Calculated properties

β-brass (ZnCu) / PET-MAD-S 1.6 (machine-learned potential) / bulk elastic modulus: 117 GPa; vs experiment: bulk modulus 116.2 GPa (from measured elastic constants)
cubic perovskite MoBaO3 / PBEsol / bulk elastic modulus: 200 GPa
monoclinic ordered CuInS1.5Se0.5 [C2] / PBEsol / bulk elastic modulus: 72 GPa
SnSi7 [P-4m2] / PBEsol / bulk elastic modulus: 82 GPa
monoclinic ordered Nb0.8Ta0.2N [C2/m] / PET-OMat-S (machine-learned potential) / bulk elastic modulus: 281 GPa
Ni [Fm-3m] / PBEsol / bulk elastic modulus: 227 GPa; vs experiment: bulk modulus 177 GPa (fcc)
monoclinic ordered W0.5Mo0.5SSe [Pm] / GFN1-xTB (tight binding) / bulk elastic modulus: 54 GPa
Nb [Im-3m] / revPBE / bulk elastic modulus: 165 GPa; vs experiment: bulk modulus 170.2 GPa (bcc)
La4TiCAs4 [P-6m2] / PET-OMat-S (machine-learned potential) / bulk elastic modulus: 49 GPa
monoclinic ordered Nb0.25Ta0.75 [P2/m] / PET-OMAD-S (machine-learned potential) / bulk elastic modulus: 169 GPa
AuBe [P213] / PBEsol / bulk elastic modulus: 166 GPa
hexagonal Sc2Eu2CAs2 [P-6m2] / SevenNet-l3i5 (machine-learned potential) / bulk elastic modulus: 66 GPa
trigonal HgPb2S2Te [P3m1] / PBEsol / bulk elastic modulus: 28 GPa
rhombohedral InSc6N7 [R-3m] / SevenNet-0 (machine-learned potential) / bulk elastic modulus: 174 GPa
Al2AsSb [P-4m2], on the lattice of Ga2AsSb / PBE / bulk elastic modulus: 55 GPa
Ga2Al3N2As3 [Cm] / MACE-MPA-0+D3(BJ) (machine-learned potential) (remark: doubtful: it relaxed to a cell whose proportions differ from the given one's by over 8%) / bulk elastic modulus: 90 GPa